Calculated properties

## orthorhombic La$_{4}$Ni$_{3}$O$_{10}$ (space group Cmce, no. 64)
rVV10 results
lattice constant a: 5.457 Å
lattice constant b: 28.121 Å
lattice constant c: 5.572 Å
measured: a = 5.413, b = 27.96, c = 5.462 Å (diffraction, on the paper's own axes)

## triclinic Hg$_{7}$InS$_{6}$Cl$_{5}$ (space group P$\bar{1}$, no. 2), on the r2SCAN+rVV10 structure
G₀W₀@HSE06 results
theoretical band gap: 3.05 eV
measured: Hg7InS6Cl5 (triclinic): band gap 2.54 eV